DFT results

We ran r²SCAN+rVV10 on trigonal MnBr3 (P3_1) and found that its volume is 27 Å³/atom.
We ran r²SCAN on orthorhombic (H3O)PbI3 (Ama2) and found that its energy above competing phases is 17 meV/atom.
When trigonal ThRu2P2 (P-3m1) is calculated with PBEsol, at 300 K with vibrations, the volume at 300 K with vibrations by PBEsol is 17.76 Å³ per atom.
When trigonal Sm2ONCl (P3m1) is calculated with r²SCAN, the volume is 19 Å³/atom.
We ran r²SCAN on rhombohedral Sb2O3 (R3m) and found that its formation energy is -1.3 eV/atom. In experiments on Sb4O6 (phase not stated), the formation enthalpy is -1441 kJ/mol (298.15 K).
We ran r²SCAN on rhombohedral MnWN2 (R3m) and found that its formation energy is -0.6 eV/atom.
When ScGaSeS2 (Pmn21) (temperature: 300) is calculated with Boltzmann equation in PET-OMAD (on a structure that the potential relaxed and DFT didn't), the mean lattice thermal conductivity at 300 K by the Boltzmann equation in a learned potential is 5.60 W/(m K), the lattice thermal conductivity in its worst direction at 300 K by the Boltzmann equation in a learned potential is 2.60 W/(m K), the ratio of the best direction's lattice thermal conductivity to the worst's at 300 K by the Boltzmann equation in a learned potential is 3.45, the mean lattice thermal conductivity with one isotope of each element at 300 K by the Boltzmann equation in a learned potential is 5.70 W/(m K) and the free path beyond which half of the heat is carried at 300 K by the Boltzmann equation in a learned potential is 35.0 nm.
We ran r²SCAN on orthorhombic AcNiSn3 (Cmmm) and found that its share of sunlight that a flat surface absorbs is 45 %, its plasmonic quality −ε1/ε2 at 633 nm is 0.00, its reflectance at 633 nm is 54 %, its transmittance of daylight through a film 10 nm thick is 26 %, its contrast of the reflectance between polarisations at 633 nm is 3 points and its mean ε2 of the transitions between bands from 800 to 2500 nm is 30.1.
We ran r²SCAN on tetragonal SrHg2Sn2 (I4/mmm) and found that its formation energy is -0.3 eV/atom.
When tetragonal Ba4Mo5O15 (P4/m) is calculated with r²SCAN, the volume is 13 Å³/atom.
We ran anisotropic Eliashberg theory in PBEsol on tetragonal PdCuBe2 (P4/mmm) and found that its superconducting temperature by anisotropic Eliashberg theory is 0.2 K.
We ran r²SCAN+rVV10 on monoclinic Zn2PdBr6 (C2) and found that its volume is 29 Å³/atom.
When monoclinic Re3B (C2/m) is calculated with r²SCAN, the volume is 12 Å³/atom. Measurements on Re3B (Cmcm) find a volume of 12.21 Å³/atom (diffraction).
We ran r²SCAN on A15 Nb3Ga and found that its net magnetic moment is 0.0 μB/atom.
When rhombohedral KICl2 (R-3m) is calculated with HSE, the calculated band gap is 3.1 eV.
When hexagonal BaPtP (P-6m2) is calculated with r²SCAN+rVV10, for the best-conducting or the mean polarisation, the photon energy at which transitions between bands give an ε2 of 1 for the best-conducting or the mean polarisation is 0.80 eV and the energy of the lowest plasmon for the best-conducting or the mean polarisation is 12.29 eV.